First-principles data

crystal	space group	theory	result	experiment
SrLaMgRuO6	P21/m	r2SCAN meta-GGA	energy of formation -2.69 eV per atom	-
Bi₂Te	P3̄m1	r²SCAN+rVV10	net moment 0.00 μB per atom	-
tantalum monoxide	Pm3̄m	r2SCAN meta-GGA	volume 12.4 Å³ per atom	TaO (Fm-3m): volume = 10.50 Å³/atom (diffraction)
CsMo₂Cl₇	P2₁/m	r2SCAN meta-GGA	volume 27.7 Å³ per atom	-
DyAl3Ge3	R3	r2SCAN meta-GGA	energy of formation -0.29 eV per atom	-
BaAu₂S₂	I4₁/amd	r²SCAN+rVV10	calculated band gap 1.79 eV	band gap = 2.49 eV
Bi₅Se₂S₃I₅	Cm	r²SCAN+D4	density 6.47 g/cm³; energy above competing phases 52 meV/atom	-
L12 Zr₃Al (110)	-	r2SCAN meta-GGA	work function 3.86 eV	-